DFT results

| crystal | space group | system | experiment | theory | n$_{BSE}$(589 nm) |
|---|---|---|---|---|---|
| cubic BN | - | - | refractive index 2.12 (cubic) | HSE06+BSE | 2.106 |
| cubic Ba$_{2}$ZrPbO$_{6}$ (barium zirconium lead oxide) | Fm$\bar{3}$m, #225 | - | - | HSE06+BSE | 2.227 |
| monoclinic Ca$_{2}$Sn$_{3}$O$_{8}$ (calcium tin oxide) | C2/m, #12 | - | - | HSE06+BSE | 1.945 |
| wurtzite AlN | P63mc | -2.4% biaxial strain in the (10-10) plane | unstrained AlN (P63mc): refractive index 2.15 (infrared) | HSE06+BSE | 2.209 |
| orthorhombic GeHfO$_{8}$Sn$_{2}$ | Cmmm, #65 | - | - | HSE06+BSE | 2.050 |
| trigonal BeZnSe$_{2}$ (beryllium zinc selenide) | P3m1, #156 | -1.5% axial strain in the [0001] direction | - | HSE06+BSE | 2.702 |
| orthorhombic NaAgS (sodium silver sulfide) | Cmme, #67 | - | - | HSE06+BSE | 2.457 |
| monoclinic BiCs$_{2}$S$_{3}$SeY | Pm, #6 | - | - | HSE06+BSE | 2.908 |
| SiC | P42/mnm | -0.8% biaxial strain in the (001) plane | unstrained SiC (moissanite, hexagonal, P63mc): refractive index 2.66 (at 589 nm, mean index) | HSE06+BSE | 2.661 |
| rhombohedral O$_{6}$SbScZn$_{2}$ | R3, #146 | - | - | HSE06+BSE | 2.059 |
| cubic ordered Sr$_{0.25}$Ca$_{0.75}$O | P$\bar{4}$3m, #215 | - | - | HSE06+BSE | 1.913 |
| monoclinic Ba$_{2}$BiNbO$_{6}$ (barium bismuth niobium oxide) | C2/m, #12 | +0.8% axial strain in the [001] direction | - | G0W0+BSE | 2.588 |
| trigonal ordered ScIn$_{0.5}$Ga$_{0.5}$O$_{3}$ | P$\bar{3}$m1, #164 | - | - | HSE06+BSE | 2.137 |
| Mg4SnGeO8 | F-43m | - | - | HSE06+BSE | 1.931 |
| rhombohedral RaSSrTe | R3m, #160 | - | - | HSE06+BSE | 2.668 |
| monoclinic AlB$_{3}$N$_{4}$ | Pm, #6 | uniaxial ε_[001] = -1.5%, ε$_{⊥}$ = 0 | - | HSE06+BSE | 2.346 |
| trigonal CsK$_{2}$Cl$_{3}$ (cesium potassium chloride) | P$\bar{3}$m1, #164 | - | - | HSE06+BSE | 1.714 |
| tetragonal ordered Sc$_{0.5}$In$_{0.5}$N | P$\bar{4}$m2, #115 | +1.5% axial strain in the [001] direction | - | HSE06+BSE | 2.818 |
| rhombohedral Ga$_{3}$O$_{7}$P | R3m, #160 | at the lattice parameters of Al$_{3}$PO$_{7}$ | - | HSE06+BSE | 1.784 |
| LuHOSe | P21/m | - | - | HSE06+BSE | 2.479 |
| cubic Ba$_{2}$ZrSnO$_{6}$ (barium zirconium tin oxide) | Fm$\bar{3}$m, #225 | - | - | G0W0+BSE | 2.125 |
| GeSi4C5 | I-4 | - | - | HSE06+BSE | 2.716 |
| YAlO3 | Pnma | -2.4% biaxial strain in the (001) plane, other dimensions held | unstrained YAlO3 (Pnma): refractive index 1.95 (298 K, Ce-activated) | HSE06+BSE | 2.035 |
| α-Ga$_{2}$O$_{3}$ | - | - | Ga2O3 (R-3c): refractive index 2.01 (film, 269 nm, at 633 nm, spectroscopic ellipsometry) | HSE06+BSE | 2.006 |
| BeMg2ZnS4 | P-42m | - | - | HSE06+BSE | 2.363 |
| cubic BaO$_{6}$SbScSr | F$\bar{4}$3m, #216 | - | - | HSE06+BSE | 2.099 |
| Sr2SnO4 | Cmce | -1% biaxial strain in the (100) plane | - | HSE06+BSE | 2.013 |
| rhombohedral AuAlS$_{2}$ (gold aluminum sulfide) | R$\bar{3}$m, #166 | - | - | HSE06+BSE | 3.059 |
| KGaO2 | P-3m1 | - | - | HSE06+BSE | 1.957 |
| tetragonal Al$_{2}$BeN$_{4}$Si | I$\bar{4}$2m, #121 | - | - | HSE06+BSE | 2.155 |
| CsNaSe | P4/nmm | - | - | HSE06+BSE | 2.388 |
| hexagonal ordered Al$_{0.5}$InGa$_{0.5}$O$_{3}$ | P$\bar{6}$m2, #187 | at the lattice parameters of ScIn$_{2}$GaO$_{6}$ | - | HSE06+BSE | 2.161 |